K4Co3F12 (#123) was studied in r2SCAN+U, where its atomic volume equals 14 Å^3/atom.
LiYZr2O6 (#31) was studied in r2SCAN, where its atomic volume equals 12 Å^3/atom.
Within r2SCAN, CuAl2-type Fe2B is found to have an atomic volume of 9 Å^3/atom. When it is measured, the volume is 9.24 Å³/atom (diffraction).
Within r2SCAN, HfTiNbB6 (P-6m2) is found to have an atomic volume of 9 Å^3/atom.
Within r2SCAN+rVV10, MnVI6 (#43) is found to have an atomic volume of 35 Å^3/atom.
SiH2Br2 (Fdd2) was studied in r2SCAN+rVV10, where its atomic volume equals 23 Å^3/atom.
CoSiO3 (#148) was studied in r2SCAN+U, where its atomic volume equals 9 Å^3/atom. Experimentally, CoSiO3 (Pbca) has a volume of 10.62 Å³/atom (diffraction).
Within r2SCANh, LiBeB3N4 (C2) is found to have an atomic volume of 10 Å^3/atom.
Within r2SCAN, cubic InAs (#216) is found to have an atomic volume of 28 Å^3/atom. Experiment gives it a volume of 27.79 Å³/atom (diffraction).
Within r2SCAN, Tb2S3 (#167) is found to have an atomic volume of 26 Å^3/atom.
Li6BeSi2 (#166) was studied in PBE, where its atomic volume equals 16 Å^3/atom.
KUOsO6 (#216) was studied in r2SCAN+U, where its atomic volume equals 14 Å^3/atom.
Within r2SCAN+rVV10, TiBe2ZnGe2 (P4mm) is found to have an atomic volume of 14 Å^3/atom.
CsKSe (#194) was studied in r2SCAN+rVV10, where its atomic volume equals 35 Å^3/atom.
Within r2SCAN+D4, C2H5SBr (P21) is found to have an atomic volume of 13 Å^3/atom.
Within r2SCAN, La8Ni8I3 (#187) is found to have an atomic volume of 27 Å^3/atom.